Simulation summary

Crystal  Symmetry  Case  Theory  Remark  Result  experiment
GeSi3C  R3m  +3.6% biaxial strain in the (0001) plane  DFT-PBE  -  calculated bandgap energy 0.0 eV  -
La3Mn5HfO14  #150  -  DFT-r2SCAN  -  largest local spin magnetic moment μ_spin 4.060 μB  -
Sc2YAlN4  #8  -  DFT (LDA)  doubtful: it includes the strain energy of another functional's geometry  heat of formation -2.0 eV/atom  -
ordered Ga0.8Al0.2P  #82  -  PET-OMat-S (machine-learned potential)  -  K_0 76 GPa  -
InGa3Al2N6  #8  uniaxially strained by +2% along [010]  DFT-r2SCAN  -  hole effective mass m_h* harmonically averaged over directions 0.529 m₀; ΔE vs. the undeformed cell 3.999 meV per atom; uniaxial stress (tension positive) 5.434 GPa  -
PbSc2ZrO6  #155  pressure: 8 GPa  DFT-PBEsol  -  hole effective mass m_h* harmonically averaged over directions 2.236 m₀  -
In4Se3S  P3m1  -  GW (G0W0@PBE)  doubtful: differences from other cells or methods may come from unequal k-meshes, smearings or other settings  calculated bandgap energy 0.9 eV  -
Cs2CrS2  #72  -  DFT-PBEsol  -  heat of formation -0.8 eV/atom  -
H2HfWO6  #148  -  HSE06@PBE  -  calculated lowest direct band-gap energy E_dir 4.228 eV  -
Pb2ScNbO6  Pmm2  -  DFT-PBEsol  doubtful  hole effective mass m_h* harmonically averaged over directions 0.544 m₀  -
ordered GeS0.25Se0.75  #26  uniaxially strained by -1% along [100]  rev-vdW-DF2  -  a-axis lattice constant 7.597 Å; b lattice parameter 4.413 Å; lattice parameter c 10.89 Å; theoretical density 5.089 g/cm3; avg. NN distance r_NN 2.524 Å; distance from selenium to the closest atom in its first coordination shell 2.578 Å  -
Sr2ZrTiO6  P4mm  -  AM05+U  -  energy per atom referenced to the Amm2 structure -0.73 meV per atom  -
LaYAl2O6  #121  -  AM05  doubtful: it includes the strain energy of another functional's geometry  heat of formation -3.3 eV/atom  -
HfZr2N3  P-6m2  -0.5% biaxial strain in the (0001) plane  DFT-PBEsol  -  a-axis lattice constant 3.132 Å; lattice parameter c 16.31 Å; theoretical density 9.660 g/cm3; avg. NN distance r_NN 2.258 Å; distance from hafnium to the closest atom in its first coordination shell 2.252 Å; longest Hf–neighbour distance in the first coordination sphere 2.255 Å  -
ordered GaP0.5As0.5  #156  -  DFT-PBEsol  -  hole effective mass m_h* harmonically averaged over directions 0.149 m₀  -
Pb3SnTi2O9  #65  -  DFT-PBEsol  -  heat of formation -2.0 eV/atom  -
CaZn2N2  P-3m1  -  PET-MAD-S 1.6 (machine-learned potential)  -  frequency of the lowest Γ-point optical mode (negative values denote imaginary frequencies) 154.1 cm⁻¹  -
GdGaB4  #65  -  PBE+U  -  a-axis lattice constant 7.359 Å; b lattice parameter 9.406 Å; lattice parameter c 3.757 Å  -
ordered In0.25Ga0.75P0.5Sb0.5  #6  -  PBE+D3  -  electronic DOS in a window of about ±0.2 eV centered on the Fermi energy 0.044 states/eV per atom  -
ordered In0.5Ga0.5P  #156  -  DFT-PBE  -  hole effective mass m_h* harmonically averaged over directions 0.163 m₀  -
ordered Sn0.1Ge0.8Si0.1  #8  under biaxial strain of +3% in the (001) plane  SevenNet-0 (machine-learned potential)  -  volume 25 Å³/atom  -
BaPbZr2O6  #25  uniaxially strained by +3% along [001]  DFT (LDA)  -  calculated bandgap energy 3.5 eV  -
ordered W0.5Mo0.5S1.5Te0.5  #156  under biaxial strain of +1% in the (0001) plane  PBE0@PBE  doubtful: the step to a band edge, which was taken from another method's bands, may not hold here  calculated lowest direct band-gap energy E_dir 2.301 eV  -
TiS2  #164  +2.4% strain along [1-100], no Poisson relaxation  PBE+D3(BJ)  -  avg. NN distance r_NN 2.413 Å; distance from sulfur to the closest atom in its first coordination shell 2.413 Å; longest S–neighbour distance in the first coordination sphere 2.431 Å  -
Fe3Co3Ni4  #99  uniaxially strained by +1% along [001]  DFT-PBE  -  magnetization M 1.5 Bohr magnetons per atom  unstrained Fe3Co3Ni4 (alloy, Fm-3m): saturation moment per atom 1.459 μB (saturation magnetisation from 60-300 K extrapolated to 0 K)
ordered Ta0.5Nb0.5P  #44  -  SevenNet-l3i5 (machine-learned potential)  -  heat of formation -1.0 eV/atom  -
HfTaCN  #160  same cell size and shape as HfZrCN  DFT-PBE  -  electronic DOS in a window of about ±0.2 eV centered on the Fermi energy 0.324 states/eV per atom; mean Fermi speed 6.981 10⁵ m/s  -
CdI2-type SnSe2  -  under biaxial strain of +1% in the (0001) plane  LDA+SOC  -  ΔE vs. the undeformed cell 1.592 meV per atom; average of the two in-plane principal stresses (tension taken as positive) 1.028 GPa  -
ScBi2GaO6  #146  -  DFT-PBEsol  -  conduction-band effective mass 0.61 m₀  -
ThCr2Si2-type PrCo2Si2  I4/mmm  +0.8% biaxial strain in the (001) plane  DFT-PBE  -  volume 15 Å³/atom  -
PbSbAsO6  #149  -  DFT-PBE  -  calculated lowest direct band-gap energy E_dir 2.332 eV  -
VSn2S4Se2  P3m1  -  DFT-PBEsol  -  electronic DOS in a window of about ±0.2 eV centered on the Fermi energy 0.311 states/eV per atom; spin polarization around the Fermi energy 76.97 %; largest local spin magnetic moment μ_spin 1.490 μB  -